Calculated properties

Task: estimate the r²SCAN+D3(BJ) result for Mo2W3S7Se3 [No. 8].
Answer: a 24.00 Å, unit-cell edge length b 3.208 Å, lattice parameter c 7.303 Å, mass density 7.120 g/cm³, mean nearest-neighbour distance 2.425 Å and lattice parameter β (conventional cell) 91.43 degrees

Q: What does DFT (r2SCAN) give for an Ir substitutional on Zn in kesterite ZnCu2GeS4 [No. 82] (1 in every 4 substituted)?
A: The a is 5.302 Å, the lattice parameter c is 10.55 Å, the mean dopant–neighbour distance over the 4 closest atoms is 2.324 Å and the relative change in volume per atom is 0.089 %.

Q: What does DFT-PBEsol give for a (110)-oriented film of In3Pd2Ca2 (~8 Å thick, indexed on the ordered crystal's axes)?
A: The a is 5.627 Å, the unit-cell edge length b is 7.443 Å, the mean nearest-neighbour distance is 2.736 Å and the vertical height h between the lowest and highest atoms is 6.565 Å.

Q: What does DFT (r2SCAN) give for ZnPt9Hf2 [No. 123]?
A: The a is 3.982 Å and the lattice parameter c is 11.83 Å.

Q: What does DFT (r2SCAN) give for a Zn substitutional on Pt (site 2 of 2) in Fe3C-type Pt3Si (1 in every 24 substituted)?
A: The a is 5.656 Å, the unit-cell edge length b is 7.565 Å, the lattice parameter c is 5.562 Å, the mean dopant–neighbour distance over the 2 closest atoms is 2.659 Å and the relative change in volume per atom is 0.242 %.

Task: estimate the DFT-PBEsol result for a Mo substitutional on Cr in CrTa3C4 [No. 123] (1 in every 4 substituted).
Answer: a 3.109 Å, lattice parameter c 8.737 Å, mean dopant–neighbour distance over the 6 closest atoms 2.218 Å and relative change in volume per atom 0.601 %

Q: What does DFT (r2SCAN) give for Sb substituting for Se (site 3 of 3) in Pb8S5Se3 [Cm] (16.7% Sb)?
A: The a is 18.67 Å, the unit-cell edge length b is 4.281 Å, the lattice parameter c is 14.22 Å, the mean dopant–neighbour distance over the 6 closest atoms is 3.087 Å and the relative change in volume per atom is 0.387 %.

Task: estimate the hybrid DFT (HSE06) result for AuK3Se2 [No. 167].
Answer: a 8.986 Å and lattice parameter c 18.31 Å
When it is measured, a = 8.903, c = 18.09 Å (diffraction).

Q: What does DFT-PBEsol give for NbTaAsP [No. 1]?
A: The a is 3.370 Å, the unit-cell edge length b is 3.377 Å and the lattice parameter c is 17.33 Å.

Task: estimate the r²SCAN+D3(BJ) result for ordered HfS0.25Se1.75 [No. 6].
Answer: a 6.466 Å, unit-cell edge length b 3.739 Å and lattice parameter c 12.36 Å

Q: What does DFT (r2SCAN) give for Mn substituting for Sn in ScSnO2 [R-3m] (1 in 7)?
A: The a is 3.188 Å, the lattice parameter c is 19.77 Å, the mean dopant–neighbour distance over the 2 closest atoms is 2.023 Å and the relative change in volume per atom is -2.517 %.

Task: estimate the DFT (r2SCAN) result for a Nb substitutional on In in thortveitite-type In2Ge2O7 (1 in every 6 substituted).
Answer: a 6.886 Å, unit-cell edge length b 8.688 Å, lattice parameter c 4.957 Å, mean dopant–neighbour distance over the 6 closest atoms 2.055 Å and relative change in volume per atom 0.984 %

Q: What does DFT (r2SCAN) give for a Si substitutional on Sn in SnCdPSb [No. 1] (1 in every 10 substituted)?
A: The a is 6.228 Å, the unit-cell edge length b is 6.232 Å, the lattice parameter c is 7.411 Å, the mean dopant–neighbour distance over the 4 closest atoms is 2.443 Å and the relative change in volume per atom is -1.594 %.

Q: What does hybrid DFT (HSE06) give for ullmannite-type BiIrSe?
A: The a is 6.303 Å, the mass density is 12.73 g/cm³, the mean nearest-neighbour distance is 2.593 Å and the minimum nearest-neighbour distance is 2.546 Å.
As measured, BiIrSe (P213) has a = 6.29 Å (pyrite type, 298 K, ordered) and a density of 12.82 g/cm³ (pyrite type, 298 K, ordered, X-ray density).

Task: estimate the DFT-PBEsol result for Fe5Sb4 [No. 87].
Answer: a 9.232 Å, lattice parameter c 3.612 Å, mass density 8.267 g/cm³, mean nearest-neighbour distance 2.497 Å and minimum nearest-neighbour distance 2.438 Å

Task: estimate the hybrid DFT (HSE06) result for RuAsS [No. 4].
Answer: a 5.879 Å, unit-cell edge length b 5.891 Å, lattice parameter c 5.959 Å, mass density 7.236 g/cm³, mean nearest-neighbour distance 2.313 Å and lattice parameter β (conventional cell) 112.3 degrees
As measured, RuAsS (arsenopyrite type, P21/c) has a density of 7.08 g/cm³ (298 K, X-ray density).